formula  symmetry  case  functional  result  experiment
2H-SnS2  P-3m1  -  HSE06@PBE  calculated electronic band gap 2.04 eV  band gap 2.28 eV (single crystal, p-type, halogen-free vapor transport, 5% excess sulfur)
monoclinic WZnO4  P2/c, #13  -  GGA-PBEsol  E_f -2.00 eV per atom  formation enthalpy -293 kcal/mol (298 K)
ceria (CeO2)  Fm-3m  at 10 GPa  PBE0  calculated Eg (direct) 4.708 eV  CeO2 (fluorite, Fm-3m) at ambient pressure: smallest direct gap 3.37 eV (powder, diffuse reflectance)
trigonal Ag3Mg2Li  P-3m1, #164  -  PET-OMAD-S (machine-learned potential)  G_VRH 19.04 GPa; isotropic Young's modulus in the Voigt–Reuss–Hill (VRH) scheme 51.68 GPa; maximum phonon frequency at Γ (simulation cell) 327.9 cm⁻¹; formation energy referenced to the Pm-3m phases of MgAg and LiAg 1.265 meV/atom; Poisson's ratio (Voigt–Reuss–Hill average) 0.357; longitudinal sound velocity vl (polycrystalline) 3.720 km s⁻¹  -